First-principles data

trigonal GeBi₃SbSe₇ in P3m1, neutral Sbᵢ, 36 atoms per supercell, pure elements as reference by r²SCAN+rVV10 => energy of formation 2.81 eV
rhombohedral Ga₄PAs₃ in R3m, Zn_{Ga} (site 1 of 4), 25% Zn-doped by DFT-LDA => computed widest band gap in the vicinity of the Fermi level 0.202 eV, computed electronic gap between occupied and empty levels 0.000 eV [experiment: Ga4PAs3 (alloy, F-43m): band gap = 1.72 eV (film, photoluminescence)]
rhombohedral rubidium gold antimonide (Rb₃Au₃Sb₂) in R3̄m by r²SCAN+D3(BJ) => computed band gap Eg 1.33 eV
(112̄0)-oriented 2H-AlP surface, 7.7 Å thick film by DFT-LDA => VBM depth below vacuum 6.03 eV
Hg2SSe in P3m1 by GGA-PBEsol => lattice parameter a 4.248 Å, c 6.953 Å, mass density 7.829 g/cm3, mean nearest-neighbour distance 2.576 Å, minimum atomic pair distance r_min 2.548 Å
cubic niobium oxide (NbO) in Pm3̄m, Se_{O}, sublattice concentration 1/12 by GGA-PBEsol => substitutional energy 6.05 eV
orthorhombic niobium tungsten molybdenum selenide (NbW₂MoSe₈) in Pmm2, Fe_{W} (site 2 of 2), sublattice concentration 1/4 by r²SCAN+rVV10 (remark: doubtful: it includes the strain energy of another functional's geometry) => substitutional energy 1.25 eV
monoclinic scandium tantalum niobium oxide (Sc₂TaNbO₈) in P2 by RPBE => average volume per atom 12.2 Å³/atom
α-CsCl in Pm3̄m, neutral V_{Cs}, 32-atom simulation cell by GGA-PBEsol => mean radial displacement of the defect's first coordination shell (positive outward) 0.120 Å, largest displacement of a host atom 0.225 Å
tetragonal Bi₂OS₂ in P4/nmm, 2D sheet, 2 layers thick by optB86b-vdW (remark: doubtful: the k-points may have missed a band edge, or a crossing of bands) => CBM depth below vacuum 4.48 eV
trigonal intermetallic K₃NaAu₈ in P3m1 by GGA-PBE => mass density 10.33 g/cm3, mean nearest-neighbour distance 3.029 Å, lattice parameter a 5.724 Å, c 9.719 Å, mean bond length at the K site for 16-fold coordination 3.446 Å, mean bond length at the Na site for 16-fold coordination 3.413 Å
tetragonal Ga₃SbS₄ in I4/mmm by SevenNet-0 (machine-learned potential) => average volume per atom 21.4 Å³/atom
monoclinic Si₇C in Cm by PET-OMAD-S (machine-learned potential) => mixing energy relative to Si and C in the C2/m structure 128.8 meV atom⁻¹
monoclinic Ga₃TeSe₂ in Cm, 2D sheet, 2 layers thick by PBE+D3(BJ) => computed band gap Eg 1.24 eV
rhombohedral yttrium lutetium scandium oxide (YLu₂ScO₆) in R3 by GGA-PBEsol => ΔHf -3.55 eV atom⁻¹
hexagonal tantalum molybdenum nitride (TaMoN₂) in P6̄ by rSCAN => mean density of states in a window of roughly ±0.4 eV centred on EF 0.496 states/eV per atom
monoclinic tungsten molybdenum selenide (WMoSe₄) in C2/m, 2D sheet, 1 layer thick by PBE+D3(BJ) => cleaving energy 0.57 J/m^2
TaWN2 in P3m1, (11-20) surface, 7.7 Å film by GGA-PBEsol => mean density of states in a window of roughly ±0.2 eV centred on EF 0.426 states/eV per atom
monoclinic H₂PbFe₂As₂O₁₀ in C2/m, Pt_{Fe}, 25% Pt-doped by HSE06 hybrid DFT (remark: not the ground state) => computed electronic gap between occupied and empty levels 0.000 eV, net spin magnetisation per cell 14 μB, maximum local spin moment 3.987 μB
Ba3HfTi2O9 in Cmm2, P substituting for O (next to 2 Hf), 1 in 18 by BLYP (remark: doubtful: it includes the strain energy of another functional's geometry) => substitutional energy 7.54 eV
trigonal vanadium sulfide (VS₂) in P3̄m1, 2D sheet, 3 layers thick by PBE+D3(BJ) => mean density of states in a window of roughly ±0.2 eV centred on EF 0.693 states/eV per atom
Al3PAs2 in I-4m2, (100) surface, 8.0 Å film by r2SCAN meta-GGA => E_surf 0.91 J/m^2
tetragonal hafnium vanadium nickel silicide (HfVNiSi₂) in I4̄m2 by GGA-PBE (remark: doubtful: it includes the strain energy of another functional's geometry) => ΔHf -0.50 eV atom⁻¹
rhombohedral hafnium tantalum carbide (Hf₂Ta₃C₅) in R3̄m by GGA-PBEsol => lattice parameter a 3.180 Å, c 39.05 Å